InPb₂Pd₉ (P3̄m1) / DFT-r2SCAN / crystallographic density D_x 12.36 g cm⁻³ / average nearest-neighbour interatomic distance 2.845 Å / cell length a 5.729 Å / lattice constant c 7.028 Å / mean distance d_avg of the 12 nearest atoms from the In site 2.851 Å
In2Ga2PSb3 (P3m1), -2.4% biaxial strain in the (0001) plane / DFT-HSE06 / mean atomic volume 29 Å³ per atom
Cl₈Cs₂Hg₂Pd (C2/m) / DFT-HSE06 / mean distance d_avg of the 10 nearest atoms from the Cs site 3.691 Å
MgS₃Se₂Zn₄ (R3m) / DFT-r2SCAN / enthalpy of formation -1.1 eV per atom
AlIn₂Se₂Te (Cm), -3% biaxial strain in the (001) plane / HSE06+D3 / theoretical band gap E_g 2.1 eV
CuMgO₄Zn₂ (I4̄2m), at 2 GPa / BEEF-vdW / density of states N(E) averaged over approximately E_F ± 0.2 eV 0.664 states/eV per atom / spin polarization near the Fermi level -98.25 % / maximum site-projected spin moment 0.555 Bohr magnetons
Kr (Fm3̄m) / HSE06+D3 / mean atomic volume 55 Å³ per atom
FeO₆Sr₂Ta (P4/mmm), +2% biaxial strain in the (001) plane / v2-sregTM / theoretical band gap E_g 0.0 eV; vs experiment: FeO6Sr2Ta (alloy, Pnma): band gap = 2.08 eV (nanostructure, diffuse reflectance)
Br₂Cl₂I₂Rb₂Te (C2/m), -1.5% uniaxial strain along [010] / DFT-HSE06 (remark: doubtful) / electron effective mass m* 0.59 m₀
BaO₃Zn₂ (Immm) / DFT-HSE06 / theoretical minimum direct band gap 3.677 eV / Voigt–Reuss–Hill shear modulus 56.16 GPa / Hill-averaged Young's modulus 146.5 GPa / Poisson's ratio from the Hill-averaged bulk and shear moduli 0.304 / aggregate compressional wave velocity V_P 5.507 km/s / aggregate shear-wave velocity V_S 2.923 km/s
SiO2 (P6222), -1.6% uniaxial strain along [0001] / BKS (force field) / mean atomic volume 14 Å³ per atom; vs experiment: unstrained SiO2 (P6222): volume = 13.23 Å³/atom (diffraction)
Ge₄SSc₈ (R3̄m), at 5 GPa / DFT-PBEsol (remark: doubtful: the average over energy may be far from the value at the Fermi level itself, and can even change the other way) / density of states N(E) averaged over approximately E_F ± 0.4 eV 0.858 states/eV per atom
O (P4₁2₁2) / rVV10 / electron effective mass m* 1.81 m₀
LaPb₂PtSi (I4mm) / HISS / theoretical band gap E_g 0.0 eV
Cu₂GdO₈Y₃ (Amm2), -2% uniaxial strain along [010] / CHGNet 0.3.0 (machine-learned potential) / strain energy per atom 4.174 meV atom⁻¹ / tension-positive uniaxial stress -5.190 GPa
Al₅CoNi₄ (P3m1), at 2 GPa / EAM (force field) (remark: doubtful: it relaxed to a cell whose proportions differ from the given one's by over 8%) / mean atomic volume 13 Å³ per atom